Simulation summary

Formula  Symmetry  Case  expt.  Functional  Remark  Result
CaY  Pm-3m  -3% uniaxial strain along [110]  -  vdW-DF-cx  -  density of states within about 0.2 eV of the Fermi level 1.599 states/eV per atom; mean Fermi velocity 2.410 10⁵ m/s; energy relative to the unstrained cell 3.145 meV/atom; uniaxial stress, positive in tension -0.972 GPa
AlIn4GaTe3Se3  -  sheet, +1.5% biaxial strain in its plane  -  HSE06@PBE  -  computed smallest direct gap 1.971 eV
cubic gallium(II) sulfide (GaS)  No. 225  -  GaS (P63/mmc): bulk modulus 37 GPa  PBE+D3(BJ)  -  bulk modulus 79 GPa
tetragonal vanadium dioxide (VO2)  No. 139  ferromagnetic  -  HSE06  -  largest spin moment on one atom 1.089 μB
hexagonal niobium nitride (NbN)  No. 186  -  NbN (Fm-3m): volume 10.57 Å³/atom (diffraction)  PW91  -  volume 13.5 Å³/atom
Ga2Al2B3As7  I-4m2  at 2.5 GPa  -  PBE+D3  -  hole mass (harmonic mean over directions) 0.202 m_e
hexagonal ordered W0.5Mo0.5O2  No. 187  (0001) biaxial strain, ε = -2%  -  PBE+D3(BJ)  -  mean electron effective mass 0.67 m_e
Sm2CoMnO6  P21/c  -  -  PBE+U  -  formation energy -2.83 eV/atom
tetragonal Cu5FBr4  No. 139  -  -  WC  -  volume 18.3 Å³/atom
tetragonal Pt2CuAl  No. 123  +3% axial strain in the [110] direction  -  PBEsol  -  volume 13.8 Å³/atom
trigonal ScCu2AlO4  No. 164  -  -  MACE-MPA-0 (machine-learned potential)  -  formation energy -2.29 eV/atom
InYO3  P3m1  -  -  MACE-MPA-0+D3(BJ) (machine-learned potential)  -  formation energy -2.69 eV/atom
rhombohedral CaZn3O4  No. 160  -1.2% axial strain in the [11-20] direction  -  rigid-ion Morse (force field)  -  volume 12.6 Å³/atom
orthorhombic BaPd2SbBi  No. 25  (001) biaxial strain, ε = -1.2%  -  PBE  -  lattice constant a 4.810 Å; lattice constant b 4.820 Å; lattice constant c 11.12 Å; density 8.771 g/cm³; mean distance to the nearest neighbour 2.924 Å; shortest distance from Pd to its first shell of neighbours 2.715 Å
tetragonal ZrTi2  No. 139  -  -  EAM (force field)  doubtful: it relaxed to a cell whose proportions differ from the given one's by over 8%  volume 19.3 Å³/atom
tetragonal ordered Ge0.5Si0.5O2  No. 82  -  -  HSE06@PBE  -  computed smallest direct gap 6.774 eV